| formula | symmetry | measured | method | volume [Å³/atom] |
|---|---|---|---|---|
| Ti₄C₃N | #166 | - | PBE | 10.0 |
| CaB6 | Pm-3m | volume = 10.21 Å³/atom (diffraction) | PET-OMat-S+D3(BJ) (machine-learned potential) | 9.9 |
| Ag₂CaNI | #123 | - | PET-OMAD-S (machine-learned potential) | 19.4 |
| SnGe3Te4 | Pm-3m | - | PBEsol | 27.1 |
| ZrTaW₂Si₈ | #21 | - | PBEsol | 14.3 |
| Ba2SnTiO6 | Fm-3m | - | SevenNet-0+D3(BJ) (machine-learned potential) | 13.6 |
| Pt₃Pd₂ | #12 | - | PBEsol | 14.8 |
| Zn₄Se₃S | #221 | - | PBEsol | 17.7 |
| TaC | #71 | TaC (Fm-3m): volume = 11.04 Å³/atom (diffraction) | PBE | 11.2 |
| RbKAlGaH₈ | #10 | - | PBEsol | 11.9 |
| SnSSe | #6 | - | LDA | 23.1 |
| SiSn | #6 | - | PBE | 27.8 |